According to r2SCAN+rVV10, TlAl$_3$V$_4$O$_{16}$ (No. 148) has a calculated band gap E$_g$ of 2.51 eV.

According to r²SCAN, MgHf2ZnAl8 (Pmmm) has a calculated band gap E$_g$ of 0.00 eV.

At the G0W0 with spin-orbit coupling level, mercury(II) telluride (No. 62) shows a calculated band gap E$_g$ of 0.93 eV. In experiments on HgTe (F-43m), the band gap is 0.0 eV (300 K).

According to HSE06, cadmium orthosilicate (No. 148) has a calculated band gap E$_g$ of 3.35 eV.

At the r2SCANh level, Rb$_{11}$Hg(COS)(OCN)$_{11}$ (No. 1) shows a calculated band gap E$_g$ of 3.78 eV.

At the r²SCAN level, Pd4SnSb3 (Imm2) shows a calculated band gap E$_g$ of 0.00 eV.

According to r²SCAN, Sc$_3$Ni$_6$Si$_2$ (No. 229) has a calculated band gap E$_g$ of 0.00 eV.

According to HSE06, In4GaAs5 (R3m) has a calculated band gap E$_g$ of 0.36 eV. As measured, In0.8Ga0.2As (alloy, zinc blende, F-43m) has a band gap of 0.55 eV (film, 77 K, photoluminescence).

According to HSE06, TlSe-type InGaTe2 (I4/mcm) has a calculated band gap E$_g$ of 0.00 eV.

At the r²SCAN level, LiTa2Se4 (Pmma) shows a calculated band gap E$_g$ of 0.00 eV.

At the HSE06 level, K$_2$AuAs (No. 63) shows a calculated band gap E$_g$ of 1.53 eV.

According to HSE06, Ca4NiHf3O12 (P-1) has a calculated band gap E$_g$ of 2.30 eV.